Simulation summary

ZnHf2 [I4/mmm, #139]
functional: PBEsol
formation energy: -0.18 eV per atom

Ru2PtNi [P4/mmm]
functional: PBEsol
volume: 13.1 Å³ per atom

Ga2In2Sb3P [R3m, #160], +4.5% uniaxial strain along [11-20]
functional: PBE
mean transverse strain: -1.282 %

Hg3CdSe2Te2 [Pm, #6], -3.6% biaxial strain in the (001) plane
functional: PBEsol
volume: 30.3 Å³ per atom

BiNbLi2O6 [R3, #146], +3.6% biaxial strain in the (0001) plane
functional: PBE
energy relative to the unstrained cell: 20.40 meV/atom
mean in-plane stress, positive in tension: 7.391 GPa

MoTaS4, two-dimensional crystal, -0.5% uniaxial strain in its plane, at right angles to a shortest lattice vector
functional: PBE+SOC
density of states within about 0.2 eV of the Fermi level: 0.454 states/eV per atom

In2GaAl3N6 [Cm]
functional: PBEsol
mean electron effective mass: 0.20 electron masses

CuCaOSe [Pmmm, #47]
functional: PBE+U
remark: doubtful
density of states within about 0.2 eV of the Fermi level: 0.364 states/eV per atom

Lu2Si2O7 [C2/m, #12], +2% biaxial strain in the (010) plane
functional: PBEsol
longest distance from Si to its first shell of neighbours: 1.652 Å
strain normal to the (010) plane: -2.064 %

Cd6S5Se [Cm, #8]
functional: PBE
hole mass (harmonic mean over directions): 0.320 m_e

Zn3K2P2Br2 [Ima2, #46]
functional: PBE
lattice constant a: 14.22 Å
lattice constant b: 11.64 Å
lattice constant c: 6.239 Å
density: 3.192 g/cm³
mean distance to the nearest neighbour: 2.613 Å
shortest distance from K to its first shell of neighbours: 3.418 Å

MoFeP2 [P-3m1]
functional: PBE+SOC
density of states within about 0.2 eV of the Fermi level: 0.640 states/eV per atom
mean Fermi velocity: 2.945 10⁵ m/s

AlW2Mo3 [Pm], -1% biaxial strain in the (100) plane
functional: PET-MAD-S 1.6 (machine-learned potential)
volume: 15.5 Å³ per atom

Cr2BiAuO6 [Pmm2, #25]
functional: PBE
calculated band gap: 0.00 eV

Co9Pt2Mn [P-3m1, #164]
functional: SevenNet-l3i5 (machine-learned potential)
volume: 11.6 Å³ per atom

Sn2PbBaO6 [Amm2, #38], +1.6% biaxial strain in the (001) plane, other dimensions held
functional: rev-vdW-DF2
energy relative to the unstrained cell: 6.674 meV/atom
mean in-plane stress, positive in tension: 4.891 GPa

SmO [F-43m, #216], at 12 GPa
functional: PBE
net magnetic moment: 2.99 μB per atom

RuSr2O2S2 [Imm2, #44], +1.5% uniaxial strain along [001]
functional: r2SCAN
density of states within about 0.2 eV of the Fermi level: 0.413 states/eV per atom

Ni3PdSi4 [Pm, #6], +0.75% biaxial strain in the (001) plane
functional: WC
density of states within about 0.2 eV of the Fermi level: 0.257 states/eV per atom

cubic double perovskite TaAlSr2O6
functional: PBEsol
mean electron effective mass: 0.76 electron masses

rock-salt InN [Fm-3m, #225], on the lattice of HfN
functional: PBEsol
remark: doubtful
Poisson's ratio (Hill average): 0.284
longitudinal speed of sound in a polycrystal: 6.956 km/s

In8TeS3Se4 [P3m1, #156]
functional: r2SCAN+D3(BJ)
volume: 29.2 Å³ per atom

Mg2AsBr [R-3m, #166]
functional: PBE
calculated band gap: 0.70 eV

MnTe [P63/mmc, #194], at 0.5 GPa
functional: vdW-DF
net magnetic moment: 0.00 μB per atom

Al2GaN3 [P3m1, #156], +0.75% biaxial strain in the (10-10) plane
functional: HSE06@PBE
calculated band gap: 4.19 eV
experiment: Al2GaN3 (alloy, P63mc): band gap = 4.87 eV (film, optical transmittance and reflectance)

GeSiC2 [P-4m2, #115], -2.25% biaxial strain in the (001) plane
functional: GLLB-SC
hole mass (harmonic mean over directions): 0.440 m_e

Cu2InGaO4 [P-6m2], +1.5% uniaxial strain along [0001]
functional: PBE
energy relative to the unstrained cell: 2.632 meV/atom
uniaxial stress, positive in tension: 4.427 GPa

Rh2ZnGe3 [Fmm2], on the lattice of Rh2CdGe3
functional: LAK
density of states within about 0.2 eV of the Fermi level: 0.425 states/eV per atom

CaFe4Al8 [Fmm2]
functional: PBE
largest spin moment on one atom: 1.520 μB
experiment: CaFe4Al8 (I4/mmm): ordered moment = 0.714 μB (for Fe, 4 K, neutron powder diffraction)

Hg5CdS6 [Pm, #6]
functional: HSE03
calculated band gap: 0.40 eV

ZnPbSe2 [R3m, #160], at 3 GPa
functional: PET-MAD-S 1.6 (machine-learned potential)
volume: 27.8 Å³ per atom

CaCN2 [R-3m, #166], +1% biaxial strain in the (0001) plane
functional: r2SCAN
hole mass (harmonic mean over directions): 0.880 m_e
energy relative to the unstrained cell: 1.015 meV/atom
mean in-plane stress, positive in tension: 1.089 GPa